Calculated properties

Q: What does HSEsol give for trigonal F2 O6 P2 Zr1 (space group #164)?
A: The computed lowest direct band-gap energy E_dir is 6.016 eV.

Task: estimate the HSE12s result for a (11-20)-oriented hexagonal Be1 Na1 P1 surface (space group #187) (9.1 Å thick).
Answer: computed lowest direct band-gap energy E_dir 1.692 eV

Q: What does WC give for a (11-20)-oriented trigonal B1 Ga3 N3 P1 surface (space group #156) (7.9 Å thick)?
A: The computed lowest direct band-gap energy E_dir is 1.077 eV.

Q: What does HSE06 give for a (110)-oriented tetragonal zinc(II) oxide surface (space group #108) (13.5 Å thick)?
A: The computed lowest direct band-gap energy E_dir is 2.873 eV.
Experiment gives bulk ZnO (P63mc) a band gap of 3.4 eV.

Q: What does HSE06+D3 give for a freestanding sheet of monoclinic As1 O3 Sb1 (space group #14) (2-layer)?
A: The computed lowest direct band-gap energy E_dir is 5.028 eV.

Q: What does HSEsol give for a (010)-oriented orthorhombic Cu2 Se1 Si1 Te2 surface (space group #36) (3.5 Å thick)?
A: The computed lowest direct band-gap energy E_dir is 2.134 eV.

Q: What does HSE12s give for monoclinic ordered WS1.5Te0.5 (space group #12)?
A: The computed lowest direct band-gap energy E_dir is 1.713 eV.

Task: estimate the HSE06 result for a (10-10)-oriented trigonal Ag1 Sc1 Se2 surface (space group #164) (6.7 Å thick).
Answer: computed lowest direct band-gap energy E_dir 2.320 eV

Task: estimate the HSE06 result for antifluorite potassium polonide.
Answer: computed lowest direct band-gap energy E_dir 2.328 eV

Q: What does HSE06 give for a (11-20)-oriented rhombohedral Cd1 In4 S1 Sb4 surface (space group #160) (9.1 Å thick)?
A: The computed lowest direct band-gap energy E_dir is 1.471 eV.

Q: What does HISS give for the (010) surface of YGe2NbO6 (space group Amm2) (6.2 Å film)?
A: The computed lowest direct band-gap energy E_dir is 4.464 eV.

Task: estimate the LDA result for monoclinic Cs1 K1 O1 (space group #12).
Answer: computed lowest direct band-gap energy E_dir 0.526 eV

Task: estimate the r2SCAN+D4 result for Mg2Zn3S5 (space group Imm2).
Answer: computed lowest direct band-gap energy E_dir 3.150 eV

Q: What does PBEsol give for a (10-10)-oriented trigonal Pb6 S1 Te5 surface (space group #164) (11.7 Å thick)?
A: The computed lowest direct band-gap energy E_dir is 0.386 eV.

Q: What does r2SCAN give for a (001)-oriented orthorhombic In1 K1 S1 surface (space group #63) (12.0 Å thick)?
A: The computed lowest direct band-gap energy E_dir is 1.215 eV.

Q: What does r2SCAN+SOC give for a (11-20)-oriented hexagonal Mo1 N2 Zn1 surface (space group #186) (5.8 Å thick) (remark: doubtful: the gap is so narrow that the bands may be crossed or inverted)?
A: The computed lowest direct band-gap energy E_dir is 0.060 eV.